Computed values

formula, symmetry, functional, remark, calculated band gap Eg [eV], measured
CuI, "P-3m1, trigonal", HSE06+D3, -, 3.0, "CuI (F-43m): band gap 2.9 eV (298 K, direct)"
AlMg3Te12Zn8, "P1, triclinic", HSEsol, -, 1.1, -
Bi3KO5, "Pc, monoclinic", GGA-PBEsol, -, 1.9, -
NaS2Y, "R-3m, rhombohedral", HSE, -, 3.2, "NaS2Y (R-3m): band gap 4.01 eV (doped, band edge in photoluminescence excitation)"
BiSc3S6, Ia-3, HSE, -, 1.9, -
Hg3ZnS4, Cmcm, HSE, -, 1.1, -
AuLa5Te4, "C2/m, monoclinic", r²SCAN+rVV10, -, 0.0, -
ZnGe2I6, Cm, HSE, -, 2.8, -
Ba4Y3H17, R-3, HSE, -, 3.9, -
K3NaS6Sn2, "C2/m, monoclinic", HSE, -, 2.5, -
MgWN2, P63/mmc, HSE, -, 1.6, -
Ge2O7Sm2, "Pnma, orthorhombic", r²SCAN, 4f levels left out, 4.5, -
Cu3O6Sc, "C2/m, monoclinic", r²SCAN+U+rVV10, -, 0.6, -
Al4Ca, "I4/mmm, tetragonal", r²SCAN, -, 0.0, -
GeOTh, "Pmmm, orthorhombic", r²SCAN, -, 0.0, -
CsTe4Y, "I4/mcm, tetragonal", HSE, -, 0.7, -
CaLi2O4Ti, "Pnma, orthorhombic", HSE, -, 6.5, -
KNa3Pt4As4S8, P1, HSE, -, 2.5, -
Cr5Al8, I4/m, r²SCAN, -, 0.0, -
Rh3Te8, "R-3, rhombohedral", r²SCAN, -, 0.0, -
Mo4Nb7O32Re, "P1, triclinic", DD-r²SCANH with spin-orbit coupling, -, 1.4, -
GaInSn2, "I-42d, tetragonal", r²SCAN+rVV10, -, 0.0, -
AlISe, "Pnma, orthorhombic", HSE, -, 2.6, -
Se4Te, "Cc, monoclinic", HSE, -, 1.3, "Se4Te (amorphous): optical gap 1.48 eV (film, 298 K, Tauc plot)"